Simulation summary

With PBEsol, we obtain for ZrTiNbAu in Cmm2, #35 a density of states within about 0.4 eV of the Fermi level of 1.031 states/eV per atom and a highest zone-centre vibration of the computed cell of 251.9 cm⁻¹.
With PBEsol, we obtain for SrP in C2/m, #12 a density of states within about 0.4 eV of the Fermi level of 0.663 states/eV per atom and a highest zone-centre vibration of the computed cell of 512.6 cm⁻¹.
With r²SCAN, we obtain for HfTa$_3$Nb$_2$C$_6$ in P3m1, #156 a density of states within about 0.4 eV of the Fermi level of 0.298 states/eV per atom.
Calculations on W$_2$CrMo$_3$ in Amm2, #38 with PBEsol yield a density of states within about 0.4 eV of the Fermi level of 0.650 states/eV per atom, a shear modulus (Hill average) of 132.7 GPa, a Young's modulus (Hill average) of 345.5 GPa, a highest zone-centre vibration of the computed cell of 276.4 cm⁻¹, an energy of mixing from WCr2 and WMo2 in the I4/mmm structure of 32.43 meV/atom and a Poisson's ratio (Hill average) of 0.302.
Calculations on Pd4Ge in P2/m with PBEsol yield a density of states within about 0.4 eV of the Fermi level of 0.518 states/eV per atom.
With WC, we obtain for Sr$_2$PdPtAs$_2$ in Pc, #7 a density of states within about 0.4 eV of the Fermi level of 0.428 states/eV per atom.
With HSEsol, we obtain for Ru4ZrGe3 in Im-3m a density of states within about 0.4 eV of the Fermi level of 0.155 states/eV per atom, a shear modulus (Hill average) of 109.3 GPa, a Young's modulus (Hill average) of 287.3 GPa, a highest zone-centre vibration of the computed cell of 302.5 cm⁻¹, an energy of mixing from RuGe and RuZr in the Pm-3m structure of -60.63 meV/atom and a Poisson's ratio (Hill average) of 0.315.
Measurements on Cu4O3 (I41/amd) find an ordered moment of 0.46 μB (for Cu, on Cu²⁺, the only magnetic site, by neutron diffraction, on a natural single crystal). Calculations on paramelaconite (Cu$_4$O$_3$) with r²SCAN yield a density of states within about 0.4 eV of the Fermi level of 0.172 states/eV per atom, a spin polarisation near the Fermi level of -7.53 % and a largest spin moment on one atom of 0.627 μB.
With r²SCAN, we obtain for In$_2$Ga$_3$BSb$_6$ in Pmm2, #25 a density of states within about 0.4 eV of the Fermi level of 0.069 states/eV per atom.
Calculations on CoPdNi$_2$N in P4/mmm, #123 with PBEsol+SOC (remark: not the ground state) yield a density of states within about 0.4 eV of the Fermi level of 1.387 states/eV per atom, a largest spin moment on one atom of 1.384 μB and a largest orbital moment on one atom, in size of 0.122 μB.
Experiment gives unstrained MnPd (CuAuI type, P4/mmm) an ordered moment of 4.4 μB (for Mn, 298 K, neutron diffraction). With r²SCAN, we obtain for L10 MnPd (+3% uniaxial strain along [001]) a density of states within about 0.4 eV of the Fermi level of 0.340 states/eV per atom, a highest zone-centre vibration of the computed cell of 207.0 cm⁻¹, a largest spin moment on one atom of 4.243 μB, an energy relative to the unstrained cell of 3.254 meV/atom and a uniaxial stress, positive in tension of 2.312 GPa.
With r²SCAN, we obtain for BaY$_3$Al$_8$ in P3m1, #156 a density of states within about 0.4 eV of the Fermi level of 0.506 states/eV per atom.
With r²SCAN, we obtain for V6Mo3TiCr2 in Immm a density of states within about 0.4 eV of the Fermi level of 1.117 states/eV per atom, a highest zone-centre vibration of the computed cell of 310.6 cm⁻¹ and an energy of mixing from V2MoCr and V2MoTi in the Fm-3m structure of 4.010 meV/atom.
Calculations on Ti$_4$FeCd in P4/mmm, #123 with r²SCAN yield a density of states within about 0.4 eV of the Fermi level of 0.718 states/eV per atom and a highest zone-centre vibration of the computed cell of 344.8 cm⁻¹.
Calculations on Ti$_3$Fe$_2$Ga$_3$ in P$\bar{6}$2m, #189 with HSE06 yield a density of states within about 0.4 eV of the Fermi level of 0.524 states/eV per atom and a highest zone-centre vibration of the computed cell of 284.9 cm⁻¹.
Calculations on Ti$_4$Ta$_4$SiGe$_3$ in Amm2, #38 (-2.4% biaxial strain in the (100) plane) with HSE06 yield a density of states within about 0.4 eV of the Fermi level of 0.415 states/eV per atom, an energy relative to the unstrained cell of 25.70 meV/atom and a mean in-plane stress, positive in tension of -10.74 GPa.
With PBEsol+D3(BJ), we obtain for Ga$_6$AsP$_2$Sb$_3$ in C2/m, #12 a density of states within about 0.4 eV of the Fermi level of 0.435 states/eV per atom.
With HSE06+D3(BJ), we obtain for Pt4S3Se5 in P3m1 (remark: doubtful: it relaxed to a cell whose proportions differ from the given one's by over 8%) a density of states within about 0.4 eV of the Fermi level of 0.163 states/eV per atom.
Calculations on Zr4Mo4Al3Ga in Amm2 with r²SCAN yield a density of states within about 0.4 eV of the Fermi level of 0.503 states/eV per atom.
With r²SCAN, we obtain for Zr2FePd in P4/mmm a density of states within about 0.4 eV of the Fermi level of 0.797 states/eV per atom, a spin polarisation near the Fermi level of -1.57 % and a largest spin moment on one atom of 1.967 μB.
Calculations on NbPd2 in C2/m with PBEsol yield a density of states within about 0.4 eV of the Fermi level of 0.629 states/eV per atom and a highest zone-centre vibration of the computed cell of 235.2 cm⁻¹.
Calculations on HfMoZrCN$_2$ in Cmcm, #63 (at 4 GPa) with HSE06 yield a density of states within about 0.4 eV of the Fermi level of 0.444 states/eV per atom.
With rVV10, we obtain for Sn2PtWS3Se5 in Pm a density of states within about 0.4 eV of the Fermi level of 0.332 states/eV per atom, a shear modulus (Hill average) of 16.99 GPa, a Young's modulus (Hill average) of 43.36 GPa, a highest zone-centre vibration of the computed cell of 445.0 cm⁻¹ and a Poisson's ratio (Hill average) of 0.276.
Calculations on TiAg$_2$ in P6/mmm, #191 with MS1 yield a density of states within about 0.4 eV of the Fermi level of 0.749 states/eV per atom.
Calculations on Sr$_2$Pt$_3$Cu in R$\bar{3}$m, #166 with vdW-DF3-opt2 yield a density of states within about 0.4 eV of the Fermi level of 0.451 states/eV per atom.
Calculations on Zr$_2$Ta$_2$CoIrSi$_4$ in C222, #21 with r²SCAN yield a density of states within about 0.4 eV of the Fermi level of 0.701 states/eV per atom, a spin polarisation near the Fermi level of -1.49 % and a largest spin moment on one atom of 1.435 μB.
With PBEsol, we obtain for PdPtNi$_2$GeSi in P4mm, #99 a density of states within about 0.4 eV of the Fermi level of 0.215 states/eV per atom.
With rSCAN, we obtain for Ta4Nb3 in P6/mmm a density of states within about 0.4 eV of the Fermi level of 0.911 states/eV per atom.
Calculations on Ca$_3$MgCdAl in I4/mmm, #139 with mBEEF yield a density of states within about 0.4 eV of the Fermi level of 0.591 states/eV per atom.
With PBEsol, we obtain for MnCd$_3$O$_4$ in Pmmm, #47 a density of states within about 0.4 eV of the Fermi level of 0.116 states/eV per atom and a largest spin moment on one atom of 4.120 μB.
Calculations on MgP in P$\bar{6}$2m, #189 with r²SCAN+D4 yield a density of states within about 0.4 eV of the Fermi level of 0.179 states/eV per atom.
Calculations on Ti$_2$CuHg in P4/mmm, #123 with r²SCAN (remark: doubtful: the cells may be in different spin or electronic states, so their differences needn't come from the stated change) yield a density of states within about 0.4 eV of the Fermi level of 1.111 states/eV per atom and an energy of mixing from TiHg and TiCu in the P4/mmm structure of 55.62 meV/atom.